Computed values

| Crystal | Symmetry | Case | measured | Method | Remark | Result |
|---|---|---|---|---|---|---|
| ordered Ta$_{0.75}$Nb$_{0.25}$P | Cm | - | - | r²SCAN | - | crystallographic density D$_{x}$ 10.22 g cm⁻³; avg. NN distance r$_{NN}$ 2.504 Å; lattice parameter along the a axis 6.389 Å; lattice parameter b 8.677 Å; unit-cell edge length c 4.731 Å; conventional unit-cell parameter β 109.7 ° |
| yttrium selenide fluoride (YSeF) | P6$_{3}$/mmc | (11$\bar{2}$0) surface plane, 3.9 Å thick film | - | r2SCAN+SOC | - | IP 6.72 eV |
| Hf3CSb | Cmcm | - | - | HSE | - | density of states N(E) averaged over approximately E$_{F}$ ± 0.2 eV 0.327 states/eV per atom |
| NbV$_{4}$Pt$_{5}$ | P4/mmm | Fe at the Pt position (site 3 of 3), 10% Fe doping | - | optB88-vdW | - | density of states N(E) averaged over approximately E$_{F}$ ± 0.4 eV 0.898 states/eV per atom |
| TiVO$_{4}$(001) | P2$_{1}$/m | 17.9 Å thick film | - | GGA-PBEsol | - | surface energy σ 0.77 J/m² |
| Mg$_{4}$MnPd$_{5}$(110) | P4/mmm | 4.3 Å thick film | - | PBEsol+DMFT | not the ground state | largest screened d-shell local moment in the paramagnetic phase 3.983 μ_B; largest equal-time local magnetic moment of any d shell 4.033 μ_B |
| Y$_{5}$Ru$_{2}$Au | Fmmm | - | - | GGA-PBEsol | - | density of states N(E) averaged over approximately E$_{F}$ ± 0.4 eV 0.797 states/eV per atom |
| hexagonal CsVCl3 | P63/mmc | (11-20) surface, 14.4 Å film | - | r2SCAN+rVV10 | not the ground state | IP 3.56 eV |
| chalcopyrite-type CuPN$_{2}$ | - | Mo at the P position, 6.25% Mo doping | - | GGA-PBEsol | - | cell spin magnetic moment 1 μ_B |
| Ba4AsBr5 | Immm | (100) surface, 9.7 Å film | - | HSE03 | - | IP 3.43 eV |
| vanadyl molybdate (VMoO$_{5}$) | P4/n | - | ordered moment = 0.41 μB (for V, 2 K, neutron powder diffraction) | r2SCAN+D3(BJ) | - | highest spin moment of any atom 0.723 μ_B |
| La$_{2}$Ir$_{2}$Ni | Immm | - | - | HSE | - | density of states N(E) averaged over approximately E$_{F}$ ± 0.2 eV 0.365 states/eV per atom |
| Mn$_{3}$Sn | - | (10$\bar{1}$0)-oriented film, approximately 9 Å thick | - | PBEsol+DMFT | - | largest screened d-shell local moment in the paramagnetic phase 2.668 μ_B; largest equal-time local magnetic moment of any d shell 3.092 μ_B |
| ordered CdS$_{0.75}$Te$_{0.25}$ | R3m | Cl at the S position (site 2 of 3), substituted fraction x = 1/12 | - | MACE-MPA-0+D3(BJ) (machine-learned potential) | - | ΔE$_{sub}$ -0.20 eV |
| LaTaO4 | Cmc21 | - | - | TASK | - | theoretical largest E$_{g}$ near the Fermi energy 4.504 eV; theoretical energy gap between occupied and unoccupied states 4.504 eV |
| BaAlSnH | - | (11$\bar{2}$0)-oriented film, with a thickness of about 11 Å, orientation given in the ordered crystal's own axes | - | GGA-PBEsol | - | lattice parameter along the a axis 5.166 Å; lattice parameter b 7.917 Å; geometric thickness (center to center of the outermost atoms) 11.42 Å |
| antimony monophosphide (SbP) | R3m | 2D slab, 3-layer | - | PBEsol+D3(BJ) | - | cleavage energy E$_{cl}$ 1.45 J/m² |
| ZnCu | Fd$\bar{3}$m | - | - | r2SCAN+SOC | - | density of states N(E) averaged over approximately E$_{F}$ ± 0.4 eV 0.261 states/eV per atom |
| SrPdF$_{6}$ | R$\bar{3}$ | neutral F monovacancy, simulation box of 32 atoms | - | HSE | - | theoretical largest E$_{g}$ near the Fermi energy 3.435 eV; theoretical energy gap between occupied and unoccupied states 3.435 eV; cell spin magnetic moment 1 μ_B; highest spin moment of any atom 0.632 μ_B |
| Cd$_{2}$HgTe$_{3}$(100) | Cmc2$_{1}$ | 13.8 Å thick film | - | rev-vdW-DF2 | doubtful: it includes the strain energy of another functional's geometry | surface energy σ 0.29 J/m² |
| Ba$_{2}$SrMg(110) | P4mm | 6.0 Å thick film | - | DFT-LDA | doubtful: it includes the strain energy of another functional's geometry | surface energy σ 0.56 J/m² |
| AlN | Fm-3m | Zn substituting for Al, 1 in 16 | - | GGA-PBEsol | doubtful | cell spin magnetic moment 0.177 μ_B; highest spin moment of any atom 0.013 μ_B |
| NiAgS$_{4}$ | P2/c | neutral Ag monovacancy, simulation box of 24 atoms | - | HISS | - | density of states N(E) averaged over approximately E$_{F}$ ± 0.4 eV 0.421 states/eV per atom |
| Pd$_{7}$Au$_{5}$ | C2/m | - | - | GGA-PBEsol | - | average volume per atom 15.6 Å³/atom |
| TiNb$_{3}$Co$_{8}$ | P3m1 | neutral Co monovacancy (site 2 of 4), 36-atom simulation cell, with respect to the elemental phases | - | r²SCAN | doubtful | energy of formation 2.02 eV |
| Cr$_{3}$N$_{2}$(0001) | R$\bar{3}$c | 9.4 Å thick film | - | GGA-PBEsol | - | surface energy σ 2.35 J/m² |
| Ca$_{3}$Au$_{8}$Sn$_{3}$ | P$\bar{1}$ | neutral Ca monovacancy (next to 11 Au and 5 Sn), simulation box of 28 atoms | - | r²SCAN | - | density of states N(E) averaged over approximately E$_{F}$ ± 0.4 eV 0.370 states/eV per atom |
| Sc$_{3}$HfAl$_{8}$ | P3m1 | neutral interstitial C atom, 36-atom simulation cell, with respect to the elemental phases | - | optPBE-vdW | doubtful: it includes the strain energy of another functional's geometry | energy of formation 1.34 eV |
| Sn$_{3}$PtS$_{7}$Te | R3m | neutral Sn monovacancy, 24-atom simulation cell, with respect to the elemental phases | - | GGA-PBEsol | - | energy of formation 1.91 eV |
| RbO$_{4}$I(001) | I4$_{1}$/a | 9.7 Å thick film | - | HSE | doubtful: two programs disagree under PBEsol | theoretical bandgap energy 4.86 eV |
| Fe2NiAs | I-4 | - | - | PET-OMat-S (machine-learned potential) | - | average volume per atom 12.3 Å³/atom |
| InGaAs2 | P-4m2 | (100) surface, 14.5 Å film | - | HSE | - | IP 5.18 eV |